First-principles data

Formula	Symmetry	System	Theory	Remark	Result	experiment
Ca2Pb3SnSb2	P-4m2	-	PBE	-	calculated Eg 0.00 eV	-
Mg2Zn2S3Se(11-20) surface	P3m1	9.9-Å-thick slab	optB88-vdW	-	ionisation energy 6.02 eV	-
MnNiTe2(10-10) surface	P-3m1	6.9-Å-thick slab	PBEsol	-	calculated Eg 0.00 eV	-
zinc-blende CuCl	F-43m	(110) surface, 11.5 Å film	LDA	doubtful: the cells may differ in a second way, such as a distortion that only some of them made, so their differences needn't come from the stated change	conduction band minimum below the vacuum level 4.17 eV	-
Rh2CdPb3	Fmm2	-	SevenNet-0 (machine-learned potential)	-	atomic volume 22.2 Å³/atom	-
Al2GeSiO7(010) surface	Cm	7.8-Å-thick slab	MACE-MPA-0 (machine-learned potential)	-	E_surf 1.59 J/m^2	-
ThAlPt2	Cmcm	-	r²SCAN	doubtful: the cell and its end members may not have kept one structure	excess enthalpy over a mechanical mixture of P63/mmc ThPt3 and P63/mmc ThAl3 -213.8 meV/atom	-
awaruite (Ni3Fe)	-	-	EAM (force field)	-	atomic volume 10.4 Å³/atom	volume = 11.14 Å³/atom (diffraction)